DFT results

MACE-MPA-0 (machine-learned potential) gives ordered Sc$_{0.8}$In$_{0.2}$N (R-3m, No. 166) a volume per atom of 11.8 Å³ per atom. rigid-ion Morse (force field) predicts that Ba3Ti2SnO9 (Pmm2) (-0.8% uniaxial strain along [100]) (remark: doubtful) has a volume per atom of 13.2 Å³ per atom. r2SCAN predicts that B1 silver bromide (P = 2 GPa) has a volume per atom of 23.2 Å³ per atom. In experiments on AgBr (Fm-3m) at ambient pressure, the volume is 24.04 Å³/atom (diffraction). PBEsol predicts that ordered MgS$_{0.5}$Se$_{0.5}$ (P-4m2, No. 115) has a volume per atom of 24.3 Å³ per atom. MACE-MPA-0+D3(BJ) (machine-learned potential) predicts that ordered Al$_{0.75}$Ga$_{0.25}$N (Pm-3m, No. 221) (+2.25% (001) biaxial strain) has a volume per atom of 8.7 Å³ per atom. PET-MAD-S 1.6 (machine-learned potential) predicts that InSn$_4$ (Ccce, No. 68) has a volume per atom of 28.6 Å³ per atom. PBE gives Ge5C7 (P3m1) a volume per atom of 11.7 Å³ per atom. PET-OMat-S (machine-learned potential) predicts that B$_2$CoFe (Pmn2$_1$, No. 31) has a volume per atom of 7.9 Å³ per atom. rev-vdW-DF2 gives ordered W$_{0.5}$Mo$_{0.5}$PBr (P-6m2, No. 187) a volume per atom of 18.6 Å³ per atom. PBE gives CInN$_2$Ti$_2$ (Cm, No. 8) (under uniaxial strain of +1% in the [100] direction) a volume per atom of 11.1 Å³ per atom. SevenNet-0 (machine-learned potential) predicts that Ca$_2$RuO$_4$ (dicalcium ruthenate) (Cmce, No. 64) has a volume per atom of 12.8 Å³ per atom. In the lab, Ca2RuO4 (Pbca) shows a volume of 12.69 Å³/atom (diffraction). PBE predicts that NaRb3H4 (Fmm2) has a volume per atom of 24.9 Å³ per atom. PET-MAD-S 1.6+D3(BJ) (machine-learned potential) predicts that Mg$_6$O$_7$Zn (R-3m, No. 166) has a volume per atom of 9.2 Å³ per atom. PBEsol gives FeSi-type ruthenium monosilicide (P2$_1$3, No. 198) (-0.75% (001) biaxial strain) a volume per atom of 12.8 Å³ per atom. r2SCAN gives C15 Al$_2$Sc a volume per atom of 18.0 Å³ per atom. PET-OMat-S (machine-learned potential) predicts that CdPbSnTe$_3$ (Cm, No. 8) (under uniaxial strain of +4.5% in the [100] direction) has a volume per atom of 33.8 Å³ per atom. PBEsol predicts that CN$_2$Nb$_2$Ta (P3m1, No. 156) has a volume per atom of 10.8 Å³ per atom. TPSS predicts that ordered GaP$_{0.2}$As$_{0.8}$ (Cm, No. 8) has a volume per atom of 22.7 Å³ per atom. PET-OMAD-S (machine-learned potential) gives Bi$_2$GeS$_2$Te$_2$ (Imm2, No. 44) (P = 6 GPa) a volume per atom of 25.7 Å³ per atom. r2SCAN gives zinc-blende GaN (F-43m) (+2% biaxial strain in the (110) plane) a volume per atom of 11.7 Å³ per atom. When unstrained GaN (P63mc) is measured, the volume is 11.52 Å³/atom (diffraction). PBEsol gives ordered Cs$_{0.5}$Rb$_{0.5}$I (P4/mmm, No. 123) a volume per atom of 43.9 Å³ per atom. non-SCC DFTB (tight binding) predicts that alpha-PbO2-type silica (P = 8 GPa) has a volume per atom of 7.2 Å³ per atom. As measured, SiO2 (P3221) at ambient pressure has a volume of 12.56 Å³/atom (298 K, diffraction). vdW-DF predicts that FeSb$_2$ (iron diantimonide) (Pnnm, No. 58) has a volume per atom of 22.0 Å³ per atom. Measurements on FeSb2 (Pnnm) find a volume of 20.32 Å³/atom (diffraction). PBE predicts that AgLa$_5$Pb$_3$ (P6$_3$/mcm, No. 193) (+1.6% (10-10) biaxial strain) has a volume per atom of 33.4 Å³ per atom. EAM (force field) predicts that CoPd (R-3m) has a volume per atom of 13.2 Å³ per atom. PET-MAD-S 1.6 (machine-learned potential) gives ordered In$_{0.5}$Ga$_{0.5}$P$_{0.5}$As$_{0.5}$ (R3m, No. 160) a volume per atom of 24.3 Å³ per atom. SevenNet-l3i5+D3(BJ) (machine-learned potential) gives Mg2GeSnO6 (Cc) a volume per atom of 12.9 Å³ per atom. PBEsol predicts that rutile titanium dioxide (+0.5% (001) biaxial strain) has a volume per atom of 10.4 Å³ per atom. In experiments on unstrained TiO2 (P42/mnm), the volume is 10.41 Å³/atom (diffraction). PBE gives FeGe$_2$Pt$_2$ (Cmcm, No. 63) a volume per atom of 16.2 Å³ per atom. GFN1-xTB (tight binding) predicts that Ga$_5$InN$_6$ (Cm, No. 8) (-0.5% (001) biaxial strain) has a volume per atom of 13.5 Å³ per atom. PBEsol gives Ge$_2$O$_6$TaTi (Fm-3m, No. 225) a volume per atom of 12.0 Å³ per atom. PBE gives Ba$_3$Cl$_2$In$_2$O$_5$ (I4/mmm, No. 139) a volume per atom of 19.7 Å³ per atom. As measured, it has a volume of 18.64 Å³/atom (diffraction).